Crystal & Symmetry & System & Method & Remark & Result & experimental value \\
\hline
L10 PdMn & - & - & r2SCAN+rVV10 & - & volume 14.5 Å3/atom & volume = 14.84 Å³/atom (diffraction) \\
monoclinic NbHf4ScSi4 & Pm, No. 6 & (210) surface plane & r²SCAN & - & specific surface energy 2.07 J m⁻² & - \\
orthorhombic Os2Nd2Ce & Immm, No. 71 & - & GGA-PBEsol & 4f levels left out & theoretical energy band gap 0.00 eV & - \\
tetragonal Sc4AsS3 & I4/mmm, No. 139 & - & GGA-PBEsol & - & magnetic moment per atom 0.00 μ_B/atom & - \\
ScCoSn & Pnma & (101) surface & r²SCAN & - & specific surface energy 1.16 J m⁻² & - \\
rhombohedral Zr5Ga2N3 & R-3m, No. 166 & (01-15) surface plane & r²SCAN & - & E_vac − EF 3.54 eV & - \\
rhombohedral TiNi4GeO8 & R3m, No. 160 & - & HSE & - & theoretical smallest direct gap 2.98 eV; density ρ 5.56 g/cm³; energy relative to competing phases 79 meV per atom & - \\
monoclinic In2S3 & Cc, No. 9 & - & G0W0 from r2SCAN & - & smallest vertical quasi-particle gap at the G₀W₀ level with an r²SCAN reference 2.53 eV; energy difference between the lowest direct and fundamental quasiparticle gaps (G₀W₀, r²SCAN starting point) 0.00 eV & In2S3 (β, tetragonal, spinel type, I41/amd): smallest direct gap = 2.03 eV \\
tetragonal PbCaTe2 & P4/mmm, No. 123 & - & the RPA on formation and cohesion (on r2SCAN's orbitals) & - & E_f (RPA) -1.16 eV/atom; E_coh (RPA) 3.41 eV/atom & - \\
CuAuF5 & P-1 & - & the RPA on the spins' coupling (on r2SCAN+U's orbitals) & - & RPA ferromagnetic stabilization energy -35 meV per magnetic atom; superexchange interaction via one bridging anion in the random-phase approximation -17.4 meV & - \\
trigonal Hf2YN3 & P-3m1, No. 164 & compare: mixture & RPBE against the same mixture relaxed again & - & E_RPBE(compound) − E_RPBE(competing-phase mixture) 11 meV per atom & - \\
orthorhombic OsMo2Ta3 & Cmmm, No. 65 & - & r2SCAN+DMFT at 600 K with a fixed double counting & - & magnetic-ion character at the poorer band edge in DMFT, set to 0 if gapless or if a wide band determines the gap 0.00 % & - \\
cubic Ru4Cu3LaO12 & Im-3, No. 204 & - & r²SCAN & - & density ρ 7.37 g/cm³; energy relative to competing phases 9 meV per atom; atomisation energy per atom 5.12 eV/atom; DOS at EF 0.36 per eV per atom & - \\
CrB-type NbB & Cmcm & (111) surface & r²SCAN & - & specific surface energy 3.14 J m⁻² & - \\
tetragonal Co2B & I4/mcm, No. 140 & double counting: fixed, kelvin: 600 & r2SCAN+DMFT at 600 K with a fixed double counting & - & magnetic-ion character at the poorer band edge in DMFT, set to 0 if gapless or if a wide band determines the gap 0.00 % & - \\
cubic Mo2MgO4 & Fd-3m, No. 227 & - & r2SCAN+U+rVV10 & - & density ρ 5.54 g/cm³; energy relative to competing phases 6 meV per atom & - \\
triclinic V4Mn3Cs3O16 & P-1, No. 2 & - & r2SCAN+DMFT at 600 K, paramagnetic & - & highest DMFT-calculated instantaneous local moment along the quantization axis 3.93 Bohr magnetons; maximum single-axis long-lived local moment of the paramagnetic phase from DMFT 3.84 Bohr magnetons; Eg (DMFT, paramagnetic) 1.23 eV & - \\
monoclinic As4Se4 & P2_1/c, No. 14 & (120) surface plane & r2SCAN+rVV10 & - & specific surface energy 0.21 J m⁻² & - \\
orthorhombic Ba2Sb2O7 & Imma, No. 74 & (211) surface plane & r2SCAN+rVV10 & - & specific surface energy 1.32 J m⁻² & - \\
cubic MgCu6O8 & Fm-3m, No. 225 & - & r²SCAN & - & volume 12.2 Å3/atom & - \\
monoclinic K2TeCl6 & P2_1/c, No. 14 & - & r2SCAN+rVV10 & - & G 6 GPa; Young's modulus 15 GPa & - \\
RbSr2Nb3O10 & P4/mmm & - & HSE & - & magnetic moment per atom 0.00 μ_B/atom & - \\
orthorhombic KRbS & Pnma, No. 62 & - & r²SCAN & - & volume 32.5 Å3/atom & - \\
cubic SnSrO3 & Pm-3m, No. 221 & - & r²SCAN & - & volume 13.4 Å3/atom & SnSrO3 (Pnma): volume = 13.07 Å³/atom (diffraction) \\
tetragonal ordered CdSn0.5Ge0.5P2 & I-4, No. 82 & - & r2SCAN+rVV10 & - & G 34 GPa; Young's modulus 89 GPa & - \\
tetragonal AlMg & P4/mmm, No. 123 & - & r²SCAN & - & density ρ 2.27 g/cm³; energy relative to competing phases 23 meV per atom; atomisation energy per atom 2.65 eV/atom; DOS at EF 0.37 per eV per atom & - \\
monoclinic Nb2ThC2 & C2/c, No. 15 & - & r²SCAN & - & E_f -0.38 eV/atom & - \\
orthorhombic Be2ZnTe3 & Imm2, No. 44 & - & HSE06+D3 & - & magnetic moment per atom 0.00 μ_B/atom & - \\
cubic ThO2 & Fm-3m, No. 225 & - & HSE & - & theoretical smallest direct gap 6.22 eV & band gap = 5.5 eV (approximate) \\
Heusler InAu2Sc & - & (211) surface plane & r²SCAN & - & E_vac − EF 4.05 eV & - \\
orthorhombic ordered Hg0.4Cd0.6Se0.2S0.8 & Imm2, No. 44 & - & r²SCAN & - & magnetic moment per atom 0.00 μ_B/atom & - \\
Dy4NiIn & F-43m & - & r²SCAN & - & G 27 GPa; Young's modulus 72 GPa & - \\